hambergite (Be2(BO3)(OH)); r2SCANh; optical permittivity ε_opt 2.50
BaTi5O11 in P2_1/c, No. 14; HSE06+D3; optical permittivity ε_opt 4.93
inverse spinel CoGa2O4 in Imma, No. 74, r2SCAN-D4 optimized structure; DFT-HSE06 (remark: on the structure from r²SCAN+D4); optical permittivity ε_opt 3.89
cubic perovskite KCoF3; RPBE; optical permittivity ε_opt 2.81; vs experiment: electronic permittivity 2.25 (cubic perovskite)
rutile MnF2 in P4_2/mnm, No. 136; HSEsol; optical permittivity ε_opt 2.33; vs experiment: electronic permittivity 2.25 (rutile, single crystal, along c, infrared reflectivity)
aragonite (CaCO3); DFT-r2SCAN; optical permittivity ε_opt 2.76; vs experiment: CaCO3 (R-3c): electronic permittivity 2.17 (along c, infrared reflectance)
KTP-type KTiO(AsO4); PBE0; optical permittivity ε_opt 3.18
DyFeO3 in Pnma, No. 62; revPBE+D3; optical permittivity ε_opt 11.2
perovskite KMgF3 in Pm-3m, No. 221, with r2SCAN cell and atomic positions; DFT-HSE06 (remark: on the structure from r²SCAN); optical permittivity ε_opt 1.99; vs experiment: electronic permittivity 2.04 (cubic perovskite)
chalcopyrite CdSiAs2 in I-42d; DFT-PBEsol; optical permittivity ε_opt 13.8; vs experiment: electronic permittivity 11.6 (in the basal plane)
RbTiO(AsO4) in Pna21; PBE0; optical permittivity ε_opt 3.25
MgAl2O4 spinel in Fd-3m, on the r2SCAN structure; r2SCAN with independent particles and HSE06's gap; optical permittivity ε_opt 2.78; vs experiment: electronic permittivity 3 (square of refractive index)
cristobalite-type BPO4 in I-4, No. 82; DFT-PBE; optical permittivity ε_opt 2.61; vs experiment: electronic permittivity 2.7 (tetragonal I-4, single crystal, in the basal plane, 300 K, FTIR reflectivity)
(NH4)6Sb4(SO4)3F12 in P3; DFT (LDA); optical permittivity ε_opt 2.79
monoclinic Bi3FeMo2O12; DFT-PBEsol; optical permittivity ε_opt 6.57
rutile MgF2; DFT-PBEsol; optical permittivity ε_opt 2.04; vs experiment: electronic permittivity 1.91 (rutile)
zircon (ZrSiO4); DFT-HSE06; optical permittivity ε_opt 3.68; vs experiment: electronic permittivity 3.84 (zircon, at optical frequencies, approximate)
Ca2MgSi2O7 in P-42_1m, No. 113; HSEsol; optical permittivity ε_opt 2.69
BaZnP2O7 in P-1, No. 2; HSEsol; optical permittivity ε_opt 2.78
LiGdF4 in I41/a, on the r2SCAN structure; DFT-HSE06 (remark: on the structure from r²SCAN); optical permittivity ε_opt 2.23
fergusonite LaNbO4 in C2/c, on the r2SCAN+D4 structure; DFT-r2SCAN; optical permittivity ε_opt 4.44
CaNb2O6 in Pbcn, on the r2SCAN+rVV10 structure; DFT-r2SCAN; optical permittivity ε_opt 4.41
cubic Na2WO4; DFT (LDA); optical permittivity ε_opt 2.95
calcite-type FeCO3; BLYP; optical permittivity ε_opt 5.33